DFT results

compound & symmetry & case & observed & method & volume [Å³/atom] \\
\hline
wurtzite-stannite Cu₂HgGeS₄ & - & at 12 GPa & Cu2HgGeS4 (I-42m) at ambient pressure: volume = 19.84 Å³/atom (diffraction) & SevenNet-l3i5 (machine-learned potential) & 18 \\
Zr₂Au₄Zn₃ & C2/m, #12 & - & - & PET-MAD-S 1.6 (machine-learned potential) & 18 \\
KCNS & Pbcm, #57 & - & volume = 20.93 Å³/atom (diffraction) & LDA & 19 \\
Ga₂PSb & P3m1, #156 & P3m1 order with 38% unlike pairs & - & r2SCAN & 24 \\
Zr2NiGeSi & C2/m & -2.4% biaxial strain in the (001) plane & - & PBEsol & 16 \\
Ta₄Al₂CN & P312, #149 & - & - & r2SCAN & 14 \\
V₆SnSb & Pm3̄, #200 & - & - & MS-PBEl & 15 \\
Pb₆CdSTe₆ & R3m, #160 & - & - & GFN1-xTB (tight binding) & 29 \\
Co₂Pt₄AuCu & P4mm, #99 & -1.5% biaxial strain in the (110) plane & - & EAM (force field) & 14 \\
SnCdSSe & P2/m & - & - & r2SCAN & 24 \\
Nb₃CrC₃ & R3m, #160 & +0.75% biaxial strain in the (0001) plane & - & r2SCAN & 12 \\
TiZr₃SSe₇ & P3m1, #156 & +1.2% biaxial strain in the (0001) plane & - & rVV10 & 25 \\
Mo2Ru3 & I4/mmm & - & - & PBEsol & 15 \\
Pd6Se & R-3m & -2% uniaxial strain along [1-100] & - & PET-OMat-S (machine-learned potential) & 16 \\
LaZn₂GeC & Cmcm, #63 & -0.8% biaxial strain in the (001) plane & - & PBEsol & 17 \\
AgCu₅P & P4/mmm, #123 & -1.2% biaxial strain in the (100) plane & - & r2SCAN & 13 \\